DFT results

r2SCAN+rVV10 run on delafossite CuScO2 (R-3m) finished: volume per atom = 12.6 Å³/atom; vs experiment: volume = 12.75 Å³/atom (diffraction)
r2SCAN run on hexagonal GaRhZr (P-62m) finished: volume per atom = 16.9 Å³/atom
r2SCAN+U run on triclinic CoFe3Li3O8 (P1) finished: ΔH_f = -1.67 eV/atom
r2SCAN+rVV10 run on SrScF5 (C2/c) finished: volume per atom = 16.9 Å³/atom
r2SCAN+rVV10 run on rhombohedral Bi2I10Sn3Sr2 (R-3m) finished: volume per atom = 41.6 Å³/atom
r2SCAN run on orthorhombic AuCuLu (Imm2) finished: ΔH_f = -0.58 eV/atom
HSE06 run on hexagonal scandium(III) bromide (ScBr3) (P63/mmc) finished: calculated energy band gap = 3.32 eV; vs experiment: ScBr3 (R-3): optical gap = 3.5 eV (p to d band edge, approximate, optical absorption)
Slack's formula on r2SCAN's elastic constants run on monoclinic AcBiO6Ra2 (C2/m) finished: lattice thermal conductivity at 300 K from the Slack model = 2.1 W/(m·K)
r2SCAN fit to orders, Monte Carlo run on orthorhombic CsF6TiV (Imma), transition: Curie finished: Curie temperature T_C by total-energy mapping = 85 K
PBE run on orthorhombic nickel(II) selenate (NiSeO4) (Cmcm) finished: maximum on-site magnetic moment = 1.52 Bohr magnetons, magnetization = 0.00 T, energy gain of the FM state over the most stable alternative spin configuration = -51 meV per magnetic atom
r2SCAN run on trigonal Ba2NbRhSe6 (P-3m1) finished: ΔH_f = -1.40 eV/atom
HSEsol run on orthorhombic BaCu2Se4Ti (Pbcm) finished: ΔH_f = -1.22 eV/atom
r2SCAN+rVV10 run on orthorhombic EuGeHgSe4 (Ama2) finished: calculated E_g^dir = 0.15 eV; vs experiment: band gap = 1.97 eV (UV-vis-NIR diffuse reflectance)
r2SCAN run on cubic Be2H7La (Pa-3) finished: mass per unit volume = 2.93 g cm⁻³, E_coh = 3.08 eV/atom
r2SCAN+U run on monoclinic Mn3Ni2O8 (C2/m) finished: volume per atom = 10.0 Å³/atom
r2SCAN run on orthorhombic NiTaZr (Pnma) finished: mass per unit volume = 10.56 g cm⁻³, formation energy with respect to competing phases = 131 meV per atom, E_coh = 6.27 eV/atom, DOS at E_F = 0.97 per eV per atom